DFT results

## beryllium oxide (BeO) [Cmc2_1, #36]
hybrid DFT (HSE06) results
V/N: 7.2 Å3/atom
expt.: BeO (P63mc): volume 6.90 Å³/atom (diffraction)

## P21/c clinopyroxene LiScSi2O6
DFT (r2SCAN) results
mass per unit volume: 3.08 g/cm³
E_hull (compound itself excluded from the hull): -5 meV atom⁻¹
energy of cohesion: 6.37 eV/atom

## KMnFeF6 [Pmmm]
r²SCAN+rVV10 results
maximum local magnetic moment: 4.03 μB
saturation magnetization: 0.00 T
lowest energy among non-FM spin configurations, referenced to FM: -114 meV per magnetic atom

## uranium neptunium selenide (UNpSe5) [P4_2mc, #105]
DFT-PBE results
V/N: 23.0 Å3/atom

## Na-Hg compound Na3Hg [Fm-3m, #225]
DFT-PBE results
mass per unit volume: 3.85 g/cm³
E_hull (compound itself excluded from the hull): 12 meV atom⁻¹
energy of cohesion: 1.01 eV/atom
DOS(EF): 0.42 per eV per atom
expt.: Na3Hg (α, Na3As type, P63/mmc): density 3.56 g/cm³ (307 K, X-ray density from lattice parameters)

## CrZr(BO3)2 [P-1, #2]
r²SCAN+U results
V/N: 10.4 Å3/atom

## rutile NiF2 [P4_2/mnm, #136]
DFT-PBE results
V/N: 11.5 Å3/atom
expt.: volume 11.11 Å³/atom (diffraction)

## lithium barium copper selenide (Li3BaCuSe3) [Pmm2, #25]
DD-r²SCANH with spin-orbit coupling results
difference between the lowest direct and fundamental band gaps (E_dir − Eg) in DD-r2SCANH: 0.00 eV